## As2MgMn2 (P4_2/nmc)
r2SCAN results
formation energy: -0.56 eV per atom

## Ba2(ClO4)Cl3 (Pmn21)
r2SCAN results
theoretical band gap: 6.07 eV

## Ga4Ti2Y (I4/mmm)
r2SCAN results
volume: 17.7 Å³ per atom
measured: volume = 17.65 Å³/atom (diffraction)

## NaBaGaH6 (F-43m)
r2SCAN results
volume: 12.6 Å³ per atom

## barium monoferrite (BaFe2O4) (Pmna)
r2SCAN+U results
theoretical least direct gap: 3.23 eV

## CuMgI3 (C222)
r2SCAN+rVV10 results
net magnetic moment: 0.00 μB per atom

## NiO5PV (C2/c)
r2SCAN+U results
lead of parallel spins over the best other order: 7 meV per magnetic atom

## NNaSn (P6_3mc)
the RPA on formation and cohesion (on PBEsol's orbitals) results
cohesive energy by the RPA: 3.14 eV per atom

## silver(II) oxide (AgO) (R-3)
r2SCAN results
net magnetic moment: 0.03 μB per atom

## orthorhombic molybdenum trioxide
r2SCAN+rVV10 results
density: 4.83 g/cm³
energy above competing phases: 24 meV/atom
cohesive energy: 5.71 eV/atom
measured: density = 4.72 g/cm³ (molybdite), cohesive energy = 2136 kJ/mol, or 5.535 eV per atom (orthorhombic, atomization energy at 0 K)

## gold(III) oxide (Au2O3) (Fdd2)
r2SCAN+rVV10 results
density: 11.32 g/cm³
energy above competing phases: -63 meV/atom
cohesive energy: 3.41 eV/atom
measured: density = 11.33 g/cm³

## Sr2BiRhO6 (P21/c)
r2SCAN results
density: 7.18 g/cm³
cohesive energy: 4.73 eV/atom